Calculated properties

Compound & Space group & Case & Method & Remark & Result & expt. \\
\hline
beta-SiC & - & at 2 GPa & PBEsol & - & G_H 188.8 GPa; polycrystalline Young's modulus (Hill) 444.7 GPa; c11 398.2 GPa; c12 145.5 GPa; c44 247.3 GPa & SiC (3C, F-43m) at ambient pressure: C44 = 251 GPa (Brillouin spectroscopy); SiC (F-43m) at ambient pressure: Young's modulus = 450 GPa (polycrystal, CVD, average of commercial grades), C12 = 132 GPa (give or take 10); SiC (cubic, F-43m) at ambient pressure: C11 = 390 GPa; SiC (zinc blende (3C, beta), F-43m) at ambient pressure: shear modulus = 192 GPa (quoted earlier experiment) \\
wurtzite ZnO & P6_3mc, No. 186 & +2.25% biaxial strain in the (0001) plane & PET-OMat-S+D3(BJ) (machine-learned potential) & - & V/N 12.4 Å³ per atom & unstrained ZnO (P63mc): volume = 11.90 Å³/atom (298 K, diffraction) \\
zircon-type ZrSiO4 & - & - & PBEsol & - & heat of formation -3.26 eV/atom & formation enthalpy = -2033.4 kJ/mol, or -3.5125 eV/atom (zircon, 298 K) \\
β′-MgAg & - & - & LDA & - & V/N 17.0 Å³ per atom & volume = 16.85 Å³/atom (diffraction) \\
Al2AsSb & P-4m2, No. 115 & at 1 GPa & PBEsol & - & electron effective mass 0.14 m_0 & - \\
TiSiC2 & P3m1, No. 156 & +2% uniaxial strain along [1-100] & LDA & doubtful: the k-points may have missed a band edge, or a crossing of bands & calculated bandgap 1.05 eV & - \\
nickel boride Ni2B & I4/mcm, No. 140 & - & r2SCAN & doubtful: it includes the strain energy of another functional's geometry & heat of formation -0.29 eV/atom & formation enthalpy = -63.8 kJ/mol (tetragonal, 298 K) \\
rock-salt HfN & - & +2% uniaxial strain along [001] & optB86b-vdW & - & V/N 11.7 Å³ per atom & unstrained HfN (Fm-3m): volume = 11.53 Å³/atom (diffraction) \\
AgCuPt intermetallic & F-43m, No. 216 & - & revPBE & - & heat of formation 0.30 eV/atom & - \\
magnesium zinc telluride MgZnTe2 & P-4m2, No. 115 & - & PET-OMAD-S (machine-learned potential) & without LO-TO splitting & highest optical phonon frequency at Γ 270 1/cm & - \\
cubic Li3Sb & - & at 4.5 GPa & PBEsol & - & V/N 15.3 Å³ per atom & Li3Sb (Fm-3m) at ambient pressure: volume = 17.64 Å³/atom (diffraction) \\
B2 PdMg & - & - & PBE & - & heat of formation -0.72 eV/atom & - \\
scandium indium nitride ScInN2 & P3m1, No. 156 & +1.2% biaxial strain in the (0001) plane & PBEsol on HSE06 bands + SOC & - & isotropic average of the electron mobility at T = 300 K 546.7 cm² V⁻¹ s⁻¹; electron mobility (strain-plane average, 300 K) 678.2 cm² V⁻¹ s⁻¹; μ_n (300 K, normal to strain plane) 283.8 cm² V⁻¹ s⁻¹ & - \\
gamma TiAl & - & at 6 GPa & PBEsol & - & density of states within about 0.2 eV of the Fermi energy 0.879 states/eV per atom; average v_F 3.772 10⁵ m/s; Drude ħω_p (rms average over x, y and z) 5.095 eV; intraband plasma frequency ω_p (E ∥ ab) 5.261 eV; c-axis Drude plasma frequency 4.744 eV; ρ_0λ averaged over transport directions 8.300 10⁻¹⁶ Ω m² & - \\
antifluorite Li2Se & - & at 4 GPa & PBEsol & - & a 5.794 angstrom; theoretical density 3.171 g/cm³; average distance from each atom to its closest neighbor 2.509 angstrom; minimum distance from Li to its nearest neighbors 2.509 angstrom; longest Li–neighbour distance in the first coordination sphere 2.509 angstrom; volumetric strain -8.936 % & Li2Se (antifluorite, Fm-3m) at ambient pressure: a = 6.017 Å; Li2Se (fluorite, Fm-3m) at ambient pressure: density = 2.83 g/cm³ (X-ray) \\
tantalum titanium silicide TaTiSi & P3m1, No. 156 & - & PW91 & - & heat of formation -0.07 eV/atom & - \\
molybdenum phosphide MoP & P-6m2, No. 187 & at 2 GPa & PBEsol & - & V/N 14.0 Å³ per atom & MoP (P-6m2) at ambient pressure: volume = 14.35 Å³/atom (diffraction) \\
NaPb & P4/mmm & - & rev-vdW-DF2 & - & density of states within about 0.2 eV of the Fermi energy 0.472 states/eV per atom; average v_F 10.04 10⁵ m/s & - \\
zinc-blende BAs & - & +3% uniaxial strain along [111] & SCAN & - & calculated bandgap 1.33 eV & unstrained BAs (cubic (zinc blende), F-43m): band gap = 1.82 eV (single crystal, 300 K, UV-visible absorption) \\
tantalum hafnium carbide Ta3HfC4 & I4/mmm, No. 139 & - & PBEsol & - & density of states within about 0.2 eV of the Fermi energy 0.283 states/eV per atom; G_H 222.8 GPa; polycrystalline Young's modulus (Hill) 543.1 GPa; c11 712.4 GPa; c12 129.3 GPa; c13 124.2 GPa & - \\
hcp Y & P63/mmc & at 4.5 GPa & PW91 & - & calculated bandgap 0.00 eV & Y (α, P63/mmc) at ambient pressure: band gap = 0 eV (a metal, no gap) \\
AlBNP & P3m1, No. 156 & +1.6% biaxial strain in the (0001) plane & HSE06@PBE & - & calculated bandgap 2.09 eV & - \\
cadmium thiogallate (CdGa2S4) & - & at 1.5 GPa & HSE03 & - & calculated smallest valence-to-conduction band gap at the same k-point 3.251 eV & CdGa2S4 (I-4) at ambient pressure: smallest direct gap = 3.44 eV (optical absorption) \\
Ge3Si & P-4m2, No. 115 & - & r2SCAN & - & V/N 22.1 Å³ per atom & - \\
marcasite-type FeSe2 & Pnnm, No. 58 & - & GW (G₀W₀@PBE) & - & calculated smallest valence-to-conduction band gap at the same k-point 0.933 eV & - \\
rock-salt LaSb & Fm-3m, No. 225 & - & PBEsol & - & theoretical density 6.442 g/cm³; average distance from each atom to its closest neighbor 3.227 angstrom; a 6.453 angstrom; mean distance between the antimony site and the 6 closest atoms 3.227 angstrom & a = 6.48 Å (NaCl type (B1)) \\
Ba2SeS & P4/mmm & - & HSE06@PBE & - & calculated bandgap 2.80 eV & - \\
indium aluminum nitride InAl2N3 & I-4m2, No. 119 & - & PBEsol & - & bulk modulus B_0 177 GPa & - \\
InBN2 & P-4m2, No. 115 & - & PBEsol & - & heat of formation -0.12 eV/atom & - \\
NiSe & P63/mmc & on the lattice of NiS & PBEsol & - & c33 301.7 GPa; c44 57.67 GPa; largest on-site spin moment 0.000 Bohr magnetons; Drude ħω_p (rms average over x, y and z) 5.559 eV; intraband plasma frequency ω_p (E ∥ ab) 4.795 eV; c-axis Drude plasma frequency 6.835 eV & - \\
LaAu & Cmcm & - & r2SCAN & - & V/N 27.7 Å³ per atom & - \\
half-Heusler TiNiGe & - & - & HSE03 & - & calculated bandgap 0.71 eV & - \\